DFT results

Ba₂ZnS₃ (space group Pnma), (001) in-plane biaxial strain of -0.8% / GW (G0W0 from r²SCAN) / computed energy gap: 3.27 eV; vs observed: unstrained Ba2ZnS3 (Pnma): band gap = 3.18 eV (powder, optical absorption spectrum)
Zr₃TaGa₂ (space group P3̄m1) / HSE06 / average DOS within approximately ±0.2 eV of the Fermi level: 0.489 states/eV per atom
MnPtNi2N (space group P4/mmm), spins parallel / WC / net spin moment: 0.82 μB/atom
Ba5LiZn4 (space group P4/mmm) / PET-MAD-S 1.6 (machine-learned potential) / cell volume per atom: 35.1 A^3/atom
MgTe (space group P42/mnm), +0.5% uniaxial strain along [100] / TASK / computed smallest direct gap: 4.794 eV; vs observed: unstrained MgTe (F-43m): band gap = 3.5 eV (quoted in the Experimental column of Table 1)
TiSi (space group Cmmm) / r²SCAN / average DOS within approximately ±0.2 eV of the Fermi level: 0.540 states/eV per atom / mean magnitude of the group velocity on the Fermi surface: 4.818 10⁵ m/s / VRH shear modulus G: 52.55 GPa / VRH Young's modulus: 139.8 GPa / ν_VRH: 0.330 / polycrystalline longitudinal elastic wave velocity vl: 6.890 km/s; vs observed: TiSi (Pnma): Young's modulus = 264 GPa (polycrystal, nanoindentation at 50 mN)
Ir₅Pd (space group P4/mmm) / r²SCAN / cell volume per atom: 14.3 A^3/atom
FeCo₂InN (space group P4/mmm) / PET-OMat-S (machine-learned potential) / VRH shear modulus G: 87.19 GPa / VRH Young's modulus: 217.4 GPa / elastic constant C11: 276.3 GPa / elastic constant C12: 88.79 GPa / elastic constant C13: 77.11 GPa / elastic constant C33: 250.1 GPa
ZrTiN₂ (space group C2/m), -3% [100] uniaxial strain / MS2 / average DOS within approximately ±0.2 eV of the Fermi level: 0.380 states/eV per atom
Cd2GeSe4 (space group Fmm2) / r²SCAN / a-axis lattice constant: 8.726 Å / lattice constant b: 8.727 Å / lattice constant c: 10.58 Å / mass per unit volume: 5.056 g/cm³ / nearest-neighbor distance averaged over all atoms: 2.452 Å
W6NiGa (space group Pm-3) / r²SCAN / a-axis lattice constant: 4.936 Å / mass per unit volume: 17.01 g/cm³ / nearest-neighbor distance averaged over all atoms: 2.539 Å / shortest W–neighbor distance in the first coordination shell: 2.465 Å / largest W–ligand distance in the first coordination shell: 3.022 Å
W₄Se₅Te₃ (space group Cm), +3.6% [010] uniaxial strain / r²SCAN+D3(BJ) / largest Te–ligand distance in the first coordination shell: 2.730 Å / average transverse strain: -0.702 %
Cs₂Tl₃I₂Br₃ (space group C2/m) / HSE06 / computed smallest direct gap: 3.691 eV / orientationally averaged effective hole mass (harmonic average): 0.914 m₀
VFeCo₆ (space group P6̄m2) / PBEsol (remark: doubtful) / vt (polycrystal): 3.536 km/s / elastic-constant Debye temperature TD: 531.1 K
3R-CuAlO₂, +2% [0001] uniaxial strain, lateral dimensions fixed / PBEsol / strain energy per atom: 6.382 meV atom⁻¹ / axial stress under uniaxial loading (tensile positive): 10.81 GPa
MgGaF₅ (space group C2/c) / HSE06 / formation enthalpy: -3.12 eV atom⁻¹